Simulation summary

Nb3Te5Se in Cm, #8 was studied in PET-OMat-S (machine-learned potential) (remark: without LO-TO splitting), where its highest optical phonon frequency at Γ equals 264 cm-1.

Ge2Au2Te5 in P-3m1 (on the lattice of Ge2Sc2Te5) was studied in rVV10 (remark: without LO-TO splitting), where its highest optical phonon frequency at Γ equals 112 cm-1.

LuTaO4 in Cmmm, #65 was studied in PBEsol (remark: without LO-TO splitting), where its highest optical phonon frequency at Γ equals 815 cm-1.

MnFe2Pt4Co5 in Pmmm, #47 was studied in SevenNet-l3i5 (machine-learned potential) (remark: without LO-TO splitting), where its highest optical phonon frequency at Γ equals 240 cm-1.

Within MACE-MPA-0 (machine-learned potential), In2GaAlSe6 in P-6m2, #187 (remark: without LO-TO splitting) is found to have a highest optical phonon frequency at Γ of 311 cm-1.

TaSbO5 in Cmcm, #63 was studied in PBE (remark: without LO-TO splitting), where its highest optical phonon frequency at Γ equals 917 cm-1.

Within PBEsol, KAuS in Cmcm, #63 (remark: without LO-TO splitting) is found to have a highest optical phonon frequency at Γ of 330 cm-1.

Within MACE-MPA-0 (machine-learned potential), ZrSiO4 in Cmmm (remark: without LO-TO splitting) is found to have a highest optical phonon frequency at Γ of 804 cm-1. As measured, ZrSiO4 (zircon, tetragonal, I41/amd) has a highest zone-centre phonon of 1008 cm⁻¹ (Raman spectroscopy).

Within revPBE, TaIrO4 in Cmmm, #65 (remark: without LO-TO splitting) is found to have a highest optical phonon frequency at Γ of 711 cm-1.

Within PBE, B3 AlP (remark: without LO-TO splitting) is found to have a highest optical phonon frequency at Γ of 427 cm-1. Experimentally, it has a zone-centre TO phonon of 439.4 cm⁻¹ (zincblende, single crystal).

α-CdIn2Se4 (-3.6% strain applied along the [100] axis) was studied in PBEsol (remark: without LO-TO splitting), where its highest optical phonon frequency at Γ equals 213 cm-1.

cubic CaSnO3 was studied in rSCAN (remark: without LO-TO splitting), where its highest optical phonon frequency at Γ equals 768 cm-1.

MgZn5O6 in R3, #146 was studied in SevenNet-0 (machine-learned potential) (remark: without LO-TO splitting), where its highest optical phonon frequency at Γ equals 520 cm-1.

Within PBE+D3(BJ), CuInSe2 in P-4m2 (remark: without LO-TO splitting) is found to have a highest optical phonon frequency at Γ of 208 cm-1. Experiment gives CuInSe2 (I-42d) a highest zone-centre phonon of 212 cm⁻¹ (unpolarised far-infrared reflectivity).

YScN2 in P4/mmm (-0.8% uniaxial strain along [110]) was studied in PBE (remark: without LO-TO splitting), where its highest optical phonon frequency at Γ equals 513 cm-1.

Within non-SCC DFTB (tight binding), α-quartz SiO2 (20 GPa) (remark: without LO-TO splitting) is found to have a highest optical phonon frequency at Γ of 1175 cm-1. As measured, SiO2 (P3221) at ambient pressure has a highest zone-centre phonon of 1157 cm⁻¹ (1.5 K, infrared reflectivity fit).

HfTiN2 in P4/mmm (+3% biaxial strain in the (001) plane) was studied in vdW-DF-cx (remark: without LO-TO splitting), where its highest optical phonon frequency at Γ equals 571 cm-1.

RbKMnF4 in I4mm, #107 was studied in CHGNet 0.3.0+D3(BJ) (machine-learned potential) (remark: without LO-TO splitting), where its highest optical phonon frequency at Γ equals 360 cm-1.

hexagonal La2O2S in P-3m1 (+1.5% biaxial strain in the (0001) plane, other dimensions held) was studied in PBE (remark: without LO-TO splitting), where its highest optical phonon frequency at Γ equals 394 cm-1.

L12 Pd3Sn in Pm-3m was studied in LDA (remark: without LO-TO splitting), where its highest optical phonon frequency at Γ equals 211 cm-1.

Within PBEsol, 2H-YCuO2 in P63/mmc (remark: without LO-TO splitting) is found to have a highest optical phonon frequency at Γ of 730 cm-1.

Within CHGNet 0.3.0 (machine-learned potential), a 2D sheet of MoSe2 (remark: without LO-TO splitting) is found to have a highest optical phonon frequency at Γ of 284 cm-1.

Within MACE-MPA-0 (machine-learned potential), willemite-II Si3N4 (remark: without LO-TO splitting) is found to have a highest optical phonon frequency at Γ of 919 cm-1. In experiments on Si3N4 (P63/m), the highest zone-centre phonon is 1047 cm⁻¹ (Raman).

Within PBE, TiSiC2 in P63mc (+3% uniaxial strain along [0001], other dimensions held) (remark: without LO-TO splitting) is found to have a highest optical phonon frequency at Γ of 736 cm-1.